At the PBEsol level, Co1 Ge1 Mg1 O4 (Imma, no. 74) (+0.5% (010) biaxial strain) shows a computed Eg of 0.55 eV.
According to MACE-MPA-0 (machine-learned potential), Ge1 Hf2 O8 Zr1 (I-42m, no. 121) has a mean atomic volume of 11.1 Å³/atom.
At the PET-OMat-S (machine-learned potential) level, As2 Au1 Ba1 Fe1 (F222, no. 22) shows a mean atomic volume of 23.2 Å³/atom.
At the r²SCAN level, Ba1 Cr2 O8 Si2 (P-3m1, no. 164) shows a magnetic moment of 0.00 μB/atom.
According to PBE, ordered Sn₀.₅Si₀.₅O₂ (Cmmm, no. 65) (+1% strain applied along the [100] axis) has a maximum first-shell bond length around silicon of 1.874 Å and an average transverse strain of -0.201 %.
According to r²SCAN, ordered HgBr₀.₅I₀.₅ (I4mm, no. 107) (+3% (110) biaxial strain) has a mean atomic volume of 36.5 Å³/atom.
At the mBJ level, ordered Sc₀.₅Al₀.₅N (P3m1, no. 156) (pressure: 3 GPa) shows a computed Eg of 4.19 eV.
At the PBEsol level, ordered InSb₀.₇₅As₀.₂₅ (P-43m, no. 215) shows a ρ_calc of 5.657 g/cc, a mean nearest-neighbour (NN) spacing of 2.731 Å, a lattice parameter a of 6.415 Å and an avg. NN distance at the In site (4 neighbors) of 2.779 Å.
According to optB86b-vdW, Au6 Cd1 Li1 (P4/mmm, no. 123) has a formation enthalpy of -0.24 eV per atom.
At the PBEsol level, Cl1 Hg2 P3 (C2/c, no. 15) (+0.8% strain applied along the [100] axis) shows a maximum first-shell bond length around mercury of 2.469 Å and an average transverse strain of -0.314 %.
At the PBEsol level, Al1 Hf2 Zr1 (Pmm2, no. 25) (+0.8% (010) biaxial strain) shows a mean atomic volume of 20.5 Å³/atom.
According to HSE06@PBE, B1 Ga1 P2 (P3m1, no. 156) (-0.8% (0001) biaxial strain) has a computed Eg of 0.92 eV.
At the PBEsol level, Al8P7As (Cm) (+2% biaxial strain in the (010) plane) shows a mean atomic volume of 22.0 Å³/atom.
According to SevenNet-0 (machine-learned potential), C1 Cr2 Mo4 N5 (P3m1, no. 156) has a lowest optical-branch frequency at the BZ center (negative for an imaginary mode) of -141.5 cm-1.
According to PBE, AuTe2I (Pmma) (-3% biaxial strain in the (001) plane) (remark: doubtful) has an average DOS within approximately ±0.2 eV of the Fermi level of 0.173 states/eV per atom.
At the PBEsol level, galena (lead monosulfide) shows a polycrystalline shear modulus in the Voigt-Reuss-Hill approximation of 33.18 GPa, a Young's modulus (Voigt–Reuss–Hill average) of 84.12 GPa, an elastic stiffness c11 of 149.6 GPa, an elastic stiffness c12 of 15.73 GPa, an elastic stiffness c44 of 19.88 GPa and a Poisson's ratio νH in the Hill approximation of 0.268. As measured, PbS (Fm-3m) has a shear modulus of 33 GPa (cubic, polycrystal, 293 K), a Young's modulus of 70.2 GPa (300 K, from measured sound speeds, ultrasonic pulse-echo), a C11 of 124 GPa (300 K), a C12 of 29.8 GPa (300 K), a C44 of 24.8 GPa (cubic) and a Poisson's ratio of 0.276 (isotropic average of measured elastic constants).
At the PBEsol level, Cs2 I6 Pb1 Sn1 (P4/mmm, no. 123) (remark: doubtful: it includes the strain energy of another functional's geometry) shows a formation enthalpy of -1.13 eV per atom.
At the MACE-MPA-0 (machine-learned potential) level, ordered AlP₀.₅As₀.₅ (Cm, no. 8) shows a mean atomic volume of 21.9 Å³/atom.
According to PET-OMat-S (machine-learned potential), Mg2GeSiN4 (Pc) (+0.75% uniaxial strain along [100]) has an energy relative to the unstrained structure of 0.514 meV atom⁻¹ and an applied uniaxial stress (σ > 0 for tension) of 1.932 GPa.
According to r²SCAN, ordered Al₀.₅Ga₀.₅N (P3m1, no. 156) ((11-20) biaxial strain, ε∥ = -3%, ε⊥ = 0) has a mean nearest-neighbour (NN) spacing of 1.865 Å, a shortest Ga–neighbor distance in the first coordination shell of 1.893 Å and a maximum first-shell bond length around gallium of 1.918 Å.
According to HSE06@PBE, LiNbO3-type lithium metatantalate (+1.6% strain applied along the [0001] axis) has a computed Eg of 5.67 eV. In experiments on unstrained LiTaO3 (R3c), the band gap is 4.7 eV.
According to PBEsol, Al1 As4 Ga6 N3 (R3m, no. 160) (+2% (0001) biaxial strain) has a computed Eg of 0.00 eV.
According to PBEsol, Ag2TaNbO6 (R3) (+2% biaxial strain in the (0001) plane, other dimensions held) has an electron effective mass of 0.81 m_0.
According to r2SCAN+rVV10, Mo1 O4 Zr1 (P2₁, no. 4) (remark: doubtful: it includes the strain energy of another functional's geometry) has a formation enthalpy of -2.84 eV per atom.
At the PBEsol level, As1 Ga3 N1 P1 (P3m1, no. 156) shows an average DOS within approximately ±0.2 eV of the Fermi level of 0.088 states/eV per atom.
According to PBE, tetragonal thallium monoselenide (I4/mcm, no. 140) has an elastic stiffness c33 of 57.84 GPa, an elastic stiffness c44 of 6.16 GPa, a Poisson's ratio νH in the Hill approximation of 0.314, a vL (polycrystal) of 2.072 km/s, a shear sound speed (polycrystalline) of 1.079 km/s and a Debye temperature ΘD from the average sound velocity of 115.1 K. In experiments on TlSe (I4/mcm), the Debye temperature is 180 K (tetragonal).
According to HSE06@PBE, a free-standing 2D crystal of Ga4 In2 S3 Se3 (uniaxially strained by +6% along a shortest lattice vector, transverse dimensions unchanged) (remark: doubtful) has a CBM depth below vacuum of 4.19 eV.
At the MACE-MPA-0 (machine-learned potential) level, Co2 Cu1 Ni1 (R3m, no. 160) (+0.8% (10-10) biaxial strain) shows a mean atomic volume of 11.3 Å³/atom.
At the PBEsol+D3(BJ) level, Ge7Sn (Amm2) (remark: doubtful) shows an average DOS within approximately ±0.2 eV of the Fermi level of 0.037 states/eV per atom.
According to GW (G0W0 from PBE), ordered Sc₀.₅In₀.₂₅Al₀.₂₅N (P3m1, no. 156) has a computed lowest direct bandgap of 2.579 eV.
At the PBEsol level, gamma-Zn₃P₂O₈ shows a shortest P–neighbor distance in the first coordination shell of 1.544 Å and a maximum first-shell bond length around phosphorus of 1.572 Å.
According to LDA, AuPb2Sn2 (Aea2) has an average DOS within approximately ±0.2 eV of the Fermi level of 0.497 states/eV per atom.